lead cadmium tin sulfide (Pb3CdSn2S6) in P-1, substitutional bismuth on the lead site (site 1 of 2), 1 in 9 | hybrid DFT (HSE06) | calculated maximum gap around the Fermi energy: 0.708 eV | calculated occupied-unoccupied gap: 0.000 eV
SnPb3S2Se2 in P-1 | LAK | calculated maximum gap around the Fermi energy: 0.642 eV | calculated occupied-unoccupied gap: 0.642 eV
Zn3Se2Te in P6_3mc, substitutional sulfur on the tellurium site, 25% S | hybrid DFT (HSE06) | calculated maximum gap around the Fermi energy: 1.457 eV | calculated occupied-unoccupied gap: 1.457 eV
ordered In0.75Ga0.25Se0.5S0.5 in Cm, neutral indium monovacancy (next to 1 In, 2 S and 1 Se), 24-atom cell | HSE06+D3(BJ) | calculated maximum gap around the Fermi energy: 1.075 eV | calculated occupied-unoccupied gap: 0.000 eV
potassium lithium antimonide (K2LiSb) in Cmcm, neutral potassium monovacancy, 32-atom cell | DFT (LDA) (remark: doubtful: the moment doesn't fit the electron count, so bands are partly filled on this k-mesh) | calculated maximum gap around the Fermi energy: 0.712 eV | calculated occupied-unoccupied gap: 0.000 eV
Ba3NiSb2O9 in P-3m1, neutral O vacancy (next to 1 Ni and 1 Sb), 30-atom cell | hybrid DFT (HSE06) | calculated maximum gap around the Fermi energy: 0.761 eV | calculated occupied-unoccupied gap: 0.761 eV | net spin magnetic moment per cell: 4 μ_B | maximum site-projected spin moment: 1.754 μ_B
GeSiN2O in Pmm2, substitutional sulfur on the nitrogen site (next to 1 Ge and 2 Si), 1 in 16 | r2SCANh | calculated maximum gap around the Fermi energy: 2.089 eV | calculated occupied-unoccupied gap: 2.089 eV | net spin magnetic moment per cell: 1 μ_B | maximum site-projected spin moment: 0.151 μ_B
silver tin indium selenide (AgSnInSe3) in Cmcm, substitutional copper on the tin site, 1 in 6 | DFT (LDA) | calculated maximum gap around the Fermi energy: 0.335 eV | calculated occupied-unoccupied gap: 0.000 eV
MgP2 in Cmce, Sb substituting for P (3-fold site), 1 in 48 | evGW0@PBEsol | calculated maximum gap around the Fermi energy: 1.102 eV | calculated occupied-unoccupied gap: 1.102 eV
SrBPO5 in P3121, neutral He interstitial, 24-atom cell | MS2 | calculated maximum gap around the Fermi energy: 6.444 eV | calculated occupied-unoccupied gap: 6.444 eV
ThSe2Cl2 in C2/m, substitutional sulfur on the chlorine site, 1 in 12 | HSE06+D3(BJ) | calculated maximum gap around the Fermi energy: 1.098 eV | calculated occupied-unoccupied gap: 0.479 eV | net spin magnetic moment per cell: 1 μ_B | maximum site-projected spin moment: 0.129 μ_B
barium hafnium tungsten nitride (BaHfWN4) in P2_1/m, substitutional selenium on the nitrogen site (site 1 of 3), 1 in 16 | DD-RSH-CAM (remark: doubtful) | calculated maximum gap around the Fermi energy: 1.590 eV
cubic gallium arsenide, substitutional iridium on the gallium site, 1 in 16 | DFT (LDA) (remark: doubtful: the moment doesn't fit the electron count, so bands are partly filled on this k-mesh) | calculated maximum gap around the Fermi energy: 0.224 eV | calculated occupied-unoccupied gap: 0.000 eV [measured: undoped GaAs (sphalerite, F-43m): band gap = 1.43 eV (at Γ)]
Cu2SiS3 in Cm, substitutional chlorine on the sulfur site (next to 3 Cu and 1 Si), 1 in 18 | GW (G0W0@r2SCAN) | calculated maximum gap around the Fermi energy: 0.826 eV | calculated occupied-unoccupied gap: 0.826 eV [measured: undoped Cu2SiS3 (phase not stated): band gap = 2.56 eV]
lithium barium titanium oxide (Li2BaTiO4) in I-42m, neutral titanium monovacancy, 32-atom cell | DD-r2SCANH (remark: doubtful) | calculated maximum gap around the Fermi energy: 4.170 eV
chalcopyrite CuBS2, substitutional zirconium on the copper site, 1 in 10 | DSH (remark: doubtful: the moment doesn't fit the electron count, so bands are partly filled on this k-mesh) | calculated maximum gap around the Fermi energy: 1.529 eV | calculated occupied-unoccupied gap: 0.000 eV | net spin magnetic moment per cell: 1.75 μ_B | maximum site-projected spin moment: 1.055 μ_B [measured: undoped CuBS2 (I-42d): band gap = 3.61 eV (powder, UV-Vis diffuse reflectance)]
orthorhombic perovskite BTO, substitutional arsenic on the titanium site, 1 in 6 | hybrid DFT (HSE06) (remark: doubtful: the run may have ended in a false, metastable or unconverged electronic or spin state) | calculated maximum gap around the Fermi energy: 1.991 eV | calculated occupied-unoccupied gap: 0.000 eV | net spin magnetic moment per cell: 0.000 μ_B | maximum site-projected spin moment: 0.000 μ_B [measured: undoped BaTiO3 (P4mm): band gap = 3.05 eV (ceramic, 298 K)]
Zr3Pt4Sb4 in I-42m, neutral Sb vacancy (8-fold site), 33-atom cell | DD-RSH-CAM (remark: doubtful) | calculated maximum gap around the Fermi energy: 0.310 eV | calculated occupied-unoccupied gap: 0.000 eV | net spin magnetic moment per cell: 0.500 μ_B | maximum site-projected spin moment: 0.050 μ_B
barium magnesium lanthanum oxide (BaMgLa2O5) in Immm, substitutional cesium on the barium site, 1 in 5 | DFT (r2SCAN) | calculated maximum gap around the Fermi energy: 3.312 eV | calculated occupied-unoccupied gap: 0.000 eV
willemite-II silicon nitride | r2SCAN+D3(BJ) | calculated maximum gap around the Fermi energy: 4.779 eV | calculated occupied-unoccupied gap: 4.779 eV [measured: Si3N4 (amorphous): band gap = 5.0 eV (298 K)]
ordered Ga0.125Al0.875P in P3m1 | hybrid DFT (HSE06) | calculated maximum gap around the Fermi energy: 2.474 eV | calculated occupied-unoccupied gap: 2.474 eV
Ti3SiO8 in Pm, neutral Si-on-Ti antisite (site 1 of 3), 24-atom cell | DD-r2SCANH | calculated maximum gap around the Fermi energy: 6.026 eV | calculated occupied-unoccupied gap: 6.026 eV
Cs4Au2AsBi in Amm2 | hybrid DFT (HSE06) | calculated maximum gap around the Fermi energy: 1.524 eV | calculated occupied-unoccupied gap: 1.524 eV
ordered Sc0.5In0.5N in C2/c, substitutional silicon on the nitrogen site (next to 3 In and 3 Sc), 1 in 16 | hybrid DFT (HSE06) | calculated maximum gap around the Fermi energy: 0.450 eV | calculated occupied-unoccupied gap: 0.000 eV
Eu2H3Cl in P-3m1, substitutional iodine on the chlorine site, 1 in 4 | hybrid DFT (HSE06) | calculated maximum gap around the Fermi energy: 1.496 eV | calculated occupied-unoccupied gap: 1.496 eV | net spin magnetic moment per cell: 56 μ_B | maximum site-projected spin moment: 6.826 μ_B
magnesium cadmium zinc telluride (MgCd5ZnTe7) in R3m, substitutional selenium on the tellurium site (site 5 of 7), 1 in 21 | DFT (LDA) | calculated maximum gap around the Fermi energy: 0.498 eV | calculated occupied-unoccupied gap: 0.498 eV
gallium aluminum phosphide (Ga3Al4P7) in R3 | DFT (LDA) | calculated maximum gap around the Fermi energy: 1.524 eV | calculated occupied-unoccupied gap: 1.524 eV
chalcopyrite AgInSe2 in I-42d, Nb substituting for In, 1 in 8 | r2SCAN+rVV10 | calculated maximum gap around the Fermi energy: 0.494 eV | calculated occupied-unoccupied gap: 0.000 eV [measured: undoped AgInSe2 (chalcopyrite, I-42d): band gap = 1.24 eV (direct)]
langasite-type Mn3Pb3P2TeO14 | r2SCAN+rVV10 (remark: not the ground state) | calculated maximum gap around the Fermi energy: 1.952 eV | calculated occupied-unoccupied gap: 1.952 eV
MnSr2Si2O7 in P-42_1m, neutral strontium-on-manganese antisite defect, 48-atom cell | r2SCAN+rVV10 | calculated maximum gap around the Fermi energy: 2.282 eV | calculated occupied-unoccupied gap: 2.282 eV
ordered AlTe0.25Se0.5S0.25 in P3m1, substitutional iodine on the sulfur site, 1 in 4 | HSE03 (remark: doubtful: the cell, or its vacuum, may be too small for this result) | calculated maximum gap around the Fermi energy: 0.219 eV
actinium manganese nickel oxide (Ac2MnNiO6) in C2/m | hybrid DFT (HSE06) | calculated maximum gap around the Fermi energy: 2.289 eV | calculated occupied-unoccupied gap: 2.289 eV | maximum site-projected spin moment: 3.093 μ_B